First-principles data

Within LDA, the point defect Bi_Te in K2TeBr4I2 (space group I4/m) (on 1 of 4 sublattice sites) is found to have a calculated maximum bandgap in the neighbourhood of the Fermi energy of 1.747 eV and a calculated E_LUMO − E_HOMO of 0.000 eV. A neutral N vacancy in Ca2NH (space group Fd-3m) (32-atom cell) was studied in TASK, where its calculated maximum bandgap in the neighbourhood of the Fermi energy equals 1.096 eV and its calculated E_LUMO − E_HOMO equals 0.000 eV. The point defect Ge_Sn^0 in SnGe5Si2 (space group Pm) (32-atom supercell) was studied in HSE06, where its calculated maximum bandgap in the neighbourhood of the Fermi energy equals 0.363 eV and its calculated E_LUMO − E_HOMO equals 0.363 eV. Ag substituting for Ca in CaLa2RuO6 (space group P21/c) (1 in 4) was studied in r2SCANh (remark: doubtful: the run may have ended in a false, metastable or unconverged electronic or spin state), where its calculated maximum bandgap in the neighbourhood of the Fermi energy equals 0.523 eV and its calculated E_LUMO − E_HOMO equals 0.000 eV. Within HISS+SOC, the point defect O_i^0 in AcZnPO (space group R-3m) (32-atom supercell) is found to have a calculated maximum bandgap in the neighbourhood of the Fermi energy of 1.992 eV and a calculated E_LUMO − E_HOMO of 1.992 eV. Within HISS, a neutral Mg vacancy (site 2 of 2) in Mg3Cd4ZnO8 (space group Pmm2) (32-atom cell) is found to have a calculated maximum bandgap in the neighbourhood of the Fermi energy of 1.479 eV, a calculated E_LUMO − E_HOMO of 0.462 eV, a total spin magnetic moment of the cell of 2 μB and a max. atomic spin moment ms of 0.493 μB. Within HSE06, the point defect Ga_Zn in La2ZnPtO6 (space group C2/m) (on 1 of 4 sublattice sites) (remark: doubtful) is found to have a calculated maximum bandgap in the neighbourhood of the Fermi energy of 1.866 eV, a total spin magnetic moment of the cell of 1 μB and a max. atomic spin moment ms of 0.289 μB. Within AM05, a neutral Se vacancy (site 1 of 3) in Cd5S2Se3 (space group Cm) (30-atom cell) is found to have a calculated maximum bandgap in the neighbourhood of the Fermi energy of 0.872 eV and a calculated E_LUMO − E_HOMO of 0.872 eV. Within HSE06+D3, the point defect Mg_i^0 in Mg3CdSn2O6 (space group Pm) (24-atom supercell) is found to have a calculated maximum bandgap in the neighbourhood of the Fermi energy of 1.006 eV and a calculated E_LUMO − E_HOMO of 1.006 eV. The point defect Hf_Ba (site 1 of 3) in hexagonal perovskite Ba5Ta4O15 (on 1 of 5 sublattice sites) was studied in HSE06, where its calculated maximum bandgap in the neighbourhood of the Fermi energy equals 3.353 eV and its calculated E_LUMO − E_HOMO equals 0.707 eV. Measurements on undoped Ba5Ta4O15 (P-3m1) find a band gap of 3.98 eV (powder, UV-vis diffuse reflectance). AuInTe2 (space group Pbcn) was studied in HSE06+D3(BJ), where its calculated maximum bandgap in the neighbourhood of the Fermi energy equals 1.741 eV and its calculated E_LUMO − E_HOMO equals 1.741 eV. The point defect Vac_Cd^0 (site 1 of 6) in Cd6STe5 (space group P3m1) (36-atom supercell) was studied in LDA (remark: doubtful: the moment doesn't fit the electron count, so bands are partly filled on this k-mesh), where its calculated maximum bandgap in the neighbourhood of the Fermi energy equals 0.701 eV and its calculated E_LUMO − E_HOMO equals 0.000 eV. The point defect Se_Ge in Zr3GeO8 (space group I-42m) (on 1 of 4 sublattice sites) was studied in r2SCAN+rVV10, where its calculated maximum bandgap in the neighbourhood of the Fermi energy equals 3.471 eV and its calculated E_LUMO − E_HOMO equals 3.471 eV. Within TM, the point defect Vac_O^0 (site 2 of 8) in Cd3Ga2HfO8 (space group Cm) (28-atom supercell) (remark: doubtful) is found to have a calculated maximum bandgap in the neighbourhood of the Fermi energy of 0.316 eV. The point defect Mn_Ni^0 in MnNiF6 (space group R-3) (32-atom supercell) was studied in DD-RSH-CAM (remark: doubtful), where its calculated maximum bandgap in the neighbourhood of the Fermi energy equals 2.418 eV. The point defect P_Ge in ilmenite-type ZnGeO3 (space group R-3) (on 1 of 8 sublattice sites) was studied in PBEsol, where its calculated maximum bandgap in the neighbourhood of the Fermi energy equals 2.240 eV and its calculated E_LUMO − E_HOMO equals 0.000 eV.